TaCo in P63/mmc, (10-10)-oriented surface, 4.3 Å film / HSE06 / workfunction: 4.3 eV
MgPtPd4 in Cmmm, (100)-oriented surface, 7.8 Å film / HISS / workfunction: 4.7 eV
SrAs in P-6m2, (11-20)-oriented surface, 12.0 Å film / optB88-vdW / workfunction: 3.0 eV
CeSn in P63/mmc, (10-10)-oriented surface, 15.1 Å film / BEEF-vdW / workfunction: 4.4 eV
PtTe2 (platinum ditelluride) in P63mc, two-dimensional crystal, 3 layers / HISS+SOC (remark: doubtful) / workfunction: 4.3 eV [expt.: PtTe2 (1T, P-3m1): work function 4.65 eV (single crystal, (001) face, ultraviolet photoelectron spectroscopy)]
BaAuZnIn in R3m, (11-20)-oriented surface, 11.4 Å film / PBEsol / workfunction: 3.3 eV
Ta2N (ditantalum nitride) in P-31m, (11-20)-oriented surface, 7.9 Å film / r2SCAN / workfunction: 3.9 eV
HfTaNiSi2 in C2/m, (010) surface, 3.8 Å film / SOGGA / workfunction: 4.4 eV
rock-salt uranium antimonide, (001)-oriented surface, 12.2 Å film / LDA / workfunction: 4.3 eV
ZrPtGa2 in Pnma, (001) surface, 14.8 Å film / r2SCAN / workfunction: 4.0 eV
Y6MoSb2 in P-62m, (10-10)-oriented surface, 7.0 Å film / LDA / workfunction: 3.2 eV
CrGe, (10-10) film, about 12 Å thick / HISS / workfunction: 4.5 eV
MgYPt2, thin (110)-oriented layer, about 7 Å thick, with In for the outermost Mg / optB86b-vdW / workfunction: 4.1 eV
TaAlB in Cmcm, (100)-oriented surface, 6.6 Å film / r2SCAN / workfunction: 4.5 eV
Y2CuAs2 in P63/mmc, (11-20)-oriented surface, 4.1 Å film / SOGGA / workfunction: 3.6 eV
TaNb2Si6 in C222, (001)-oriented surface, 19.7 Å film / PBEsol / workfunction: 4.1 eV